compound & symmetry & theory & computed bandgap energy [eV] & experimental value \\
\hline
Cs1 Ge2 P3 Si1 & Pmc2$_{1}$, No. 26 & HSE06 & 2.19 & - \\
Mg2Al2Se4S & P-3m1 & rev-vdW-DF2 & 1.33 & - \\
calcite LuBO3 & R-3c & HSE06 & 7.00 & - \\
As1 Bi1 Ca1 Sr1 Zn1 & P3m1, No. 156 & HSE06 & 0.00 & - \\
I1 N1 Sr2 & R-3m, No. 166 & HSE06 & 2.84 & - \\
Rb2 S3 Zr1 & Cmcm, No. 63 & G0W0 with spin-orbit coupling & 3.35 & - \\
Cu9 Ga13 S24 & P-4, No. 81 & HSE06+D3 & 1.78 & - \\
SiF2 & C2/m & r2SCAN+rVV10 & 2.14 & - \\
beta-TeO$_{2}$ & - & HSE06 & 3.33 & optical gap 3.7 eV (optical absorption) \\
F3 Sb1 & Ama2, No. 40 & r2SCAN+D4 & 5.07 & optical gap 4.3 eV (UV-vis-NIR absorption edge) \\
Al1 C2 K1 N4 & I-42d, No. 122 & HSE06 & 6.09 & - \\
LaTaF8 & P-4 & DD-r2SCANH with spin-orbit coupling & 9.56 & - \\